{"compound": "L10 PdPt", "method": "PBE", "volume [Å³ per atom]": 15.4}
{"compound": "AgCs2SbCl6 double perovskite", "space_group": "Fm-3m", "system": "+3.6% shear, axes [110] and [001]", "method": "HSE06@PBE", "calculated band gap [eV]": 2.14}
{"compound": "AlAg", "space_group": "Pmmn", "system": "biaxially strained by +2.4% in the (010) plane, cell otherwise fixed", "method": "PBE", "calculated band gap [eV]": 0.00}
{"compound": "Si3C", "space_group": "P-4m2", "method": "PBE", "calculated band gap [eV]": 0.00}
{"compound": "α-quartz SiO2", "space_group": "P3221", "system": "+0.8% biaxial strain in the (0001) plane", "observed": "unstrained SiO2 (P3221): volume 12.56 Å³/atom (diffraction)", "method": "rigid-ion Morse (force field)", "volume [Å³ per atom]": 12.9}
{"compound": "CdCl2", "system": "nanosheet, -1% equibiaxial in-plane strain", "method": "r²SCAN", "energy relative to the unstrained cell [meV/atom]": 1.854, "mean in-plane stress, positive in tension [N/m]": -0.449}
{"compound": "Al2Ga6P7As", "space_group": "P3m1", "method": "PBEsol", "electron effective mass [electron masses]": 0.29}
{"compound": "TiSi", "space_group": "Cmmm", "system": "+1% biaxial strain parallel to (001)", "method": "PBE", "density of states within about 0.2 eV of the Fermi level [states/eV per atom]": 0.585, "energy relative to the unstrained cell [meV/atom]": 1.650, "mean in-plane stress, positive in tension [GPa]": 1.961}